DFT results

Calculations on a 2D sheet of platinum(IV) oxide (PtO2) with GGA-PBEsol (remark: doubtful: two programs disagree under PBEsol) yield a formation enthalpy of -0.52 eV per atom. Calculations on PdPt2Si3 (P4mm) with SevenNet-l3i5 (machine-learned potential) yield a formation enthalpy of -0.55 eV per atom. With rev-vdW-DF2, we obtain for GeBi2In2S7 (P-3m1) (remark: doubtful: the reference from which the result counts may be unsound) a formation enthalpy of -0.51 eV per atom. Calculations on Sr2ZrTiO6 (Amm2) with GGA-PBE (remark: doubtful: it includes the strain energy of another functional's geometry) yield a formation enthalpy of -3.18 eV per atom. With revPBE, we obtain for TaVO5 (Pm) (remark: doubtful: it includes the strain energy of another functional's geometry) a formation enthalpy of -2.35 eV per atom. Calculations on LiCo6Bi4 (P-6m2) with MACE-MPA-0 (machine-learned potential) yield a formation enthalpy of 0.37 eV per atom. With GGA-PBEsol, we obtain for TaNbO4 (P21/c) a formation enthalpy of -2.65 eV per atom. Calculations on ScGaN2 (R-3m) with GGA-PBE yield a formation enthalpy of -0.92 eV per atom. With GGA-PBE, we obtain for Y2Mn6Fe11 (R-3m) a formation enthalpy of 0.06 eV per atom. Calculations on MoCrSi2 (P21) with GGA-PBEsol yield a formation enthalpy of -0.36 eV per atom. With BLYP, we obtain for Sb2CoNiO6 (P4mm) (remark: doubtful: it includes the strain energy of another functional's geometry) a formation enthalpy of -0.83 eV per atom. Calculations on Ba2SrPBi (P4/mmm) with GGA-PBE yield a formation enthalpy of -0.95 eV per atom. Calculations on In3SbBi2 (Pmm2) with LAK (remark: doubtful: it includes the strain energy of another functional's geometry) yield a formation enthalpy of 0.07 eV per atom. With LDA, we obtain for Y3InS3Se3 (R3m) a formation enthalpy of -1.67 eV per atom. Calculations on AlBP2 (P-4m2) with PET-OMAD-S (machine-learned potential) yield a formation enthalpy of -0.26 eV per atom. Calculations on a 2D sheet of TiWS2Se2 with MACE-MPA-0 (machine-learned potential) yield a formation enthalpy of -0.88 eV per atom. With r²SCAN, we obtain for GaAlSb2 (Cm) (Cm order with 56% unlike pairs) a formation enthalpy of -0.24 eV per atom. With RPBE, we obtain for ZrSi2N4 (I-42d) a formation enthalpy of -0.95 eV per atom. Calculations on BaPbTi2O6 (Pmm2) with GGA-PBEsol (remark: doubtful: it includes the strain energy of another functional's geometry) yield a formation enthalpy of -2.75 eV per atom. With GGA-PBEsol, we obtain for Sn2NCl (P-4m2) a formation enthalpy of -0.11 eV per atom. Calculations on GeSi2O6 (C222) with r²SCAN (remark: doubtful: it includes the strain energy of another functional's geometry) yield a formation enthalpy of -2.58 eV per atom. With PBE+U, we obtain for Mn5CoO8 (C2/m) a formation enthalpy of -1.82 eV per atom. With MACE-MPA-0 (machine-learned potential), we obtain for RbGaSiO4 (P63) a formation enthalpy of -2.50 eV per atom. With PET-OMAD-S (machine-learned potential), we obtain for 8H-silicon carbide a formation enthalpy of -0.27 eV per atom. When SiC (phase not stated) is measured, the formation enthalpy is -65.3 kJ/mol (298 K). With LDA, we obtain for Hf4S5Se3 (P3m1) (remark: doubtful: it includes the strain energy of another functional's geometry) a formation enthalpy of -1.64 eV per atom. With PBE+D3(BJ), we obtain for SnTiN2Cl2 (Pmm2) a formation enthalpy of -0.86 eV per atom. Calculations on LiAlTe2 (R-3m) with PET-OMat-S (machine-learned potential) yield a formation enthalpy of -0.61 eV per atom. Calculations on ZnGeTe2 (P4/mmm) with PET-OMat-S (machine-learned potential) yield a formation enthalpy of -0.13 eV per atom. With PBE+D3, we obtain for BiSbSe3 (R3m) (remark: doubtful: it includes the strain energy of another functional's geometry) a formation enthalpy of -0.33 eV per atom. Calculations on GaAlN2 (P3m1) (P3m1 ordering, 17% unlike pairs) with LDA (remark: doubtful: it includes the strain energy of another functional's geometry) yield a formation enthalpy of -1.44 eV per atom. Calculations on tungsten disilicide (WSi2) (P6/mmm) with MACE-MPA-0 (machine-learned potential) yield a formation enthalpy of 0.30 eV per atom. As measured, WSi2 (I4/mmm) has a formation enthalpy of -91.8 kJ/mol. Calculations on fluorite-type cobalt disilicide with PET-OMat-S (machine-learned potential) yield a formation enthalpy of -0.44 eV per atom. In experiments on it, the formation enthalpy is -98.7 kJ/mol (powder, 298 K, Knudsen effusion mass spectrometry).